Calculated properties

Formula & Symmetry & Case & Functional & Volume [Å³ per atom] & measured \\
\hline
SrRuTeO$_6$ & P312, no. 149 & - & vdW-DF2 & 15 & - \\
Mo$_2$AlRh & I4/mmm, no. 139 & - & DFT-PBEsol & 14 & - \\
ZrTaNb2Ge2 & P4mm & - & PET-OMat-S (machine-learned potential) & 18 & - \\
RhPdO2 & R-3m & - & HSE12s & 12 & - \\
Rb$_2$ZrCl$_6$ & R$\bar{3}$, no. 148 & +3.6% biaxial strain in the (11-20) plane & PET-MAD-S 1.6+D3(BJ) (machine-learned potential) & 30 & unstrained Rb2ZrCl6 (Fm-3m): volume = 29.29 Å³/atom (diffraction) \\
cubic BaCl$_2$ & - & - & DFT (LDA) & 30 & volume = 32.95 Å³/atom (diffraction) \\
Ag$_5$Ge & Amm2, no. 38 & - & DFT-r2SCAN & 17 & - \\
BeCdSn$_2$Sb$_2$As$_2$ & Fmm2, no. 42 & - & DFT-PBEsol & 28 & - \\
Mg$_3$Hf$_2$TiIr$_3$Ga$_3$ & Imm2, no. 44 & - & DFT-PBEsol & 16 & - \\
SnSiC & P-3m1 & -3% uniaxial strain along [1-100] & DFT-PBEsol & 17 & - \\
RuCoPbO$_6$ & P312, no. 149 & at 2 GPa & MACE-MPA-0 (machine-learned potential) & 12 & - \\
CsBrF & I4/mmm, no. 139 & - & SG4 & 31 & - \\